First-principles data

rock-salt SrS was studied in r2SCAN+rVV10, where its incompressibility equals 54 GPa. Experiment gives it a bulk modulus of 58 GPa (powder). Be$_{3}$BaO$_{4}$ in P6$_{3}$22 was studied in DFT-r2SCAN, where its incompressibility equals 144 GPa. AuInS2 in R-3m was studied in r2SCAN+rVV10, where its incompressibility equals 72 GPa. CoB in I4$_{1}$/amd was studied in DFT-r2SCAN, where its incompressibility equals 309 GPa. Within DFT-r2SCAN, InAg$_{2}$Gd$_{3}$ in P-3m1 is found to have an incompressibility of 63 GPa. ZrSrN$_{2}$ in R-3m was studied in DFT-r2SCAN, where its incompressibility equals 162 GPa. NbLiF$_{6}$ in P4$_{2}$/m was studied in DFT-r2SCAN, where its incompressibility equals 8 GPa. Within r2SCAN+rVV10, α-AlLiO$_{2}$ in R-3m is found to have an incompressibility of 159 GPa. Within DFT-PBE, DyMg3 in Fm-3m is found to have an incompressibility of 41 GPa. Within DFT-PBE, CoTiB in Pnma is found to have an incompressibility of 230 GPa. Within DFT-r2SCAN, Zn$_{2}$SrSb$_{2}$ in P-3m1 is found to have an incompressibility of 48 GPa. Within DFT-r2SCAN, MgLiKTe$_{2}$ in I-4m2 is found to have an incompressibility of 20 GPa. Within DFT-r2SCAN, Sn$_{4}$RhCs in I4/mcm is found to have an incompressibility of 32 GPa. TlAgTe2 in I-42d was studied in r2SCAN+rVV10, where its incompressibility equals 41 GPa. Re$_{5}$BC$_{2}$ in P3m1 was studied in DFT-r2SCAN, where its incompressibility equals 410 GPa. PtF$_{2}$ in Pbca was studied in DFT-r2SCAN, where its incompressibility equals 113 GPa. Within DFT-r2SCAN, V5C2N3 in I4/mmm is found to have an incompressibility of 291 GPa. Within DFT-r2SCAN, SrBC2Cl in P1 is found to have an incompressibility of 53 GPa. pyrolusite (MnO$_{2}$) was studied in DFT-PBE, where its incompressibility equals 224 GPa. When it is measured, the bulk modulus is 260 GPa (pyrolusite, isothermal). Ga$_{2}$ZnNi$_{5}$ in Pmm2 was studied in DFT-r2SCAN, where its incompressibility equals 189 GPa. Within DFT-r2SCAN, Sc4In2TeO12 in P1 is found to have an incompressibility of 175 GPa. Within r2SCAN+rVV10, Pb$_{3}$Ag$_{2}$Se$_{4}$ in R-3m is found to have an incompressibility of 58 GPa. Within DFT-r2SCAN, LuLiC in P4/nmm is found to have an incompressibility of 93 GPa. Within DFT-r2SCAN, Ni$_{2}$NbScSi$_{2}$ in Pmn2$_{1}$ is found to have an incompressibility of 178 GPa.